Computed values

- V2Rh3Pt (Cmmm): AM05 (remark: doubtful: it includes the strain energy of another functional's geometry) formation energy -0.42 eV/atom
- Bi4Sc4Se8TeS3 (Pm): r²SCAN0 theoretical smallest direct gap 2.138 eV
- IrNi5 (Cmmm): BLYP magnetic moment 0.55 μB/atom
- HfRuRhIn (P4/nmm): r2SCAN meta-GGA density 12.50 g/cm³, mean distance to the nearest neighbour 2.767 Å
- LaSc3Co4Ge2Si2 (I4mm): r²SCAN+SOC theoretical band gap 0.00 eV
- Cd2MgSSe2 (Imm2, No. 44): HSE06 hybrid DFT density 4.532 g/cm³, mean distance to the nearest neighbour 2.565 Å, lattice constant a 4.237 Å, lattice constant b 4.250 Å, lattice constant c 17.87 Å, mean distance from the Cd site to its 4 nearest neighbours 2.627 Å
- PdSbSr (P6_3/mmc, No. 194): PET-OMat-S (machine-learned potential) formation energy -0.90 eV/atom
- periclase (magnesium monoxide): MS2 volume 9.3 Å³/atom [experimental value: volume = 9.35 Å³/atom (300 K, diffraction)]